Computed values

According to HSEsol, Cs₂PdCl₄ in P4/mmm, tetragonal has a theoretical band gap of 3.45 eV.

According to r2SCAN, Ta₅Ni₂Ge₃ in P2₁/m, monoclinic has a crystallographic density Dx of 13.31 g cm⁻³, an E_hull (compound itself excluded from the hull) of 85 meV atom⁻¹, an atomisation energy per atom of 6.41 eV/atom and a Fermi-level density of states of 0.51 per eV per atom.

At the r2SCANh level, Mg₂SiS₄ in Pna2₁, orthorhombic (no spin) shows a formation enthalpy of -1.28 eV/atom.

At the r2SCAN level, D019 Ti₃Al shows a bulk elastic modulus of 121 GPa. In the lab, Ti3Al (P63/mmc) shows a bulk modulus of 113 GPa.

At the r2SCAN level, Sr₁₂Ni₂Sn₅ in P6̄, hexagonal shows a highest magnetic moment on any atom of 0.17 μ_B, a volume magnetization μ0M of 0.01 T, an absolute DOS spin polarization at EF of 49 % and a min(E_non-FM) − EFM of 2 meV per magnetic atom.

At the HSE06 level, Th(TeO₃)₂ in P2₁/c, monoclinic shows a theoretical Eg^dir of 5.06 eV and a theoretical band-gap energy (incl. SOC) of 4.97 eV.

At the r2SCAN+D4 level, rhombohedral BiI3 in R-3 shows a magnetic moment of 0.00 μB per atom.

According to r2SCAN, RbPbBr₃ in Pnma, orthorhombic has a volume per atom of 36.1 Å^3/atom.